PET-OMAD-S (machine-learned potential) predicts that Zr2AlC in C2/m has a cell volume per atom of 16.9 Å³ per atom.
HSE gives Be2Zn3CdS4Te2 in P1 a cell volume per atom of 21.4 Å³ per atom.
DD-r2SCANH predicts that CsCaScF6 in P-6 has a calculated E_gap of 11.16 eV.
r2SCAN+SOC predicts that Mn2Ge in P63/mmc ((0001) in-plane biaxial strain of +1%) has an electronic density of states near the Fermi level (within about 0.2 eV) of 0.557 states/eV per atom, a largest local spin magnetic moment μ_spin of 3.452 Bohr magnetons and a largest magnitude of the atomic orbital moment μL of 0.014 Bohr magnetons.
DFT-LDA gives WC-type TaC in P-6m2 an electronic density of states near the Fermi level (within about 0.2 eV) of 0.788 states/eV per atom and a Fermi-surface average of vF of 3.823 10⁵ m/s.
HSE gives Mg6ZnAl in Amm2 a calculated E_gap of 0.00 eV.
r²SCAN predicts that RuGa3 in P42/mnm has a cell volume per atom of 17.5 Å³ per atom. In the lab, RuGa3 (P42/mnm) shows a volume of 17.56 Å³/atom (diffraction).
GGA-PBEsol gives AuHg2GaTe4 in I-42m a frequency of the lowest Γ-point optical mode (negative values denote imaginary frequencies) of 21.45 cm-1.
SevenNet-0 (machine-learned potential) gives ZrTiV4Mo6 in C2/m a Hill shear modulus of 24.44 GPa, a Hill Young's modulus EH of 70.51 GPa, a highest Gamma-point phonon wavenumber of the calculated cell of 238.9 cm-1, a mixing energy relative to TiV2Mo3 and ZrV2Mo3 in the Cmmm structure of 7.866 meV atom⁻¹, a Poisson's ratio (Voigt–Reuss–Hill average) of 0.443 and an aggregate compressional wave velocity VP of 5.382 km/s.
HSEsol gives Mg3Sc3Zn2Al in P-62m a cell volume per atom of 19.8 Å³ per atom.
GGA-PBEsol gives Zr2TaN3 in Immm a compression modulus of 297 GPa.
HSE predicts that Ag2HgSnS2Se2 in C2 has a calculated E_gap of 0.71 eV.